r2SCAN predicts that B2 ZnSc in No. 221 has an atomic volume of 18 Å3/atom. Measurements on it find a volume of 18.80 Å³/atom (diffraction).

HSEsol gives Zn2SnGeAs4 in I-4 an atomic volume of 23 Å3/atom.

PBEsol gives CdO in P63/mmc an atomic volume of 15 Å3/atom. When CdO (Fm-3m) is measured, the volume is 12.94 Å³/atom (diffraction).

LDA predicts that chalcopyrite AlAgSe2 has an atomic volume of 24 Å3/atom. When it is measured, the volume is 23.83 Å³/atom (diffraction).

PBEsol gives Ba4PbTe5 in I4/mmm an atomic volume of 40 Å3/atom.

PBEsol gives CdZn3SeS2Te in Imm2 an atomic volume of 23 Å3/atom.

r2SCAN predicts that lanthanum yttrium lutetium silicide (LaY6LuSi8) in No. 8 has an atomic volume of 22 Å3/atom.

PET-OMat-S (machine-learned potential) gives Zr2Au3AgK4S8 in No. 5 an atomic volume of 27 Å3/atom.

PBEsol gives tantalum vanadium oxide (Ta2VO6) in No. 12 an atomic volume of 12 Å3/atom. Experiment gives Ta2VO6 (P42/mnm) a volume of 11.05 Å³/atom (diffraction).

LDA gives BSe in R-3m an atomic volume of 16 Å3/atom.

PBEsol gives ordered Sn0.6Si0.3Ge0.1 in No. 160 an atomic volume of 29 Å3/atom.

PBEsol gives GaAlCu2Ag2Ti2 in No. 115 an atomic volume of 15 Å3/atom.

SevenNet-0 (machine-learned potential) gives indium oxide (In2O3) in No. 194 an atomic volume of 14 Å3/atom. In the lab, In2O3 (R-3c) shows a volume of 12.61 Å³/atom (diffraction).

r2SCAN+SOC gives TaW2Mo2 intermetallic in No. 166 an atomic volume of 16 Å3/atom.

PET-MAD-S 1.6 (machine-learned potential) gives titanium indium nitride (Ti2InN) in No. 160 an atomic volume of 14 Å3/atom.

MACE-MPA-0 (machine-learned potential) gives Yb2CoNi3Si4 in C222 an atomic volume of 15 Å3/atom.